Calculations on tetragonal PtAu4 [I4/m] (ε_biax = -1.5% in the (100) plane) with PET-OMAD-S (machine-learned potential) yield a lowest optical phonon frequency at Γ (imaginary shown as negative) of 83.18 1/cm.

With PET-MAD-S 1.6 (machine-learned potential), we obtain for trigonal AgCaYF6 [P3] a K0 of 94 GPa.

Calculations on hexagonal IrZnGa [P-62m] with GGA-PBEsol yield an E_f of -0.29 eV/atom.

With DFT-LDA, we obtain for ZrAuCu [I4mm] a DOS within ~0.2 eV of EF of 0.528 states/eV per atom and an avg. Fermi velocity vF of 2.449 10⁵ m/s.

With PET-MAD-S 1.6+D3(BJ) (machine-learned potential), we obtain for wurtzite MgTe [P63mc] (at 3 GPa) a direction-averaged lattice contribution to the thermal conductivity at 300 K of 7.228 W/(m·K), a 300 K lattice thermal conductivity (LTC) transverse to the c axis of 6.723 W/(m·K), a c-axis phonon thermal conductivity κph at T = 300 K of 8.238 W/(m·K) and a mean phonon thermal conductivity κph at 300 K, excluding phonon-isotope scattering of 7.475 W/(m·K).

With HISS, we obtain for monoclinic Ra4SO3 [C2/m] an atomic volume of 27.1 Å^3/atom.

Calculations on MoPbO4 [P213] with GGA-PBEsol yield an atomic volume of 16.4 Å^3/atom. As measured, MoPbO4 (I41/a) has a volume of 14.88 Å³/atom (diffraction).

With PBE0, we obtain for triclinic Sr4Zn3HgAs4 [P1] a calculated energy gap of 1.37 eV.

Calculations on rhombohedral LuCuO2 [R-3m] with GGA-PBEsol yield a GH of 37.88 GPa, a polycrystalline Young's modulus (Hill) of 103.9 GPa, a single-crystal elastic constant C11 of 197.0 GPa, a single-crystal elastic constant C12 of 68.11 GPa and a single-crystal elastic constant C13 of 103.1 GPa.

Calculations on rhombohedral TiNbC [R3m] with RPA@r2SCAN yield an E_f of -0.59 eV/atom.

Calculations on orthorhombic B5N3PAs [Imm2] (ε_biax = +4.5% in the (100) plane) with GGA-PBEsol yield a lowest optical phonon frequency at Γ (imaginary shown as negative) of 115.0 1/cm.

Calculations on tetragonal YFe2Al2C [P4/mmm] with PET-OMat-S (machine-learned potential) yield a frequency of the highest optical mode at Γ in the computed cell of 713.9 1/cm.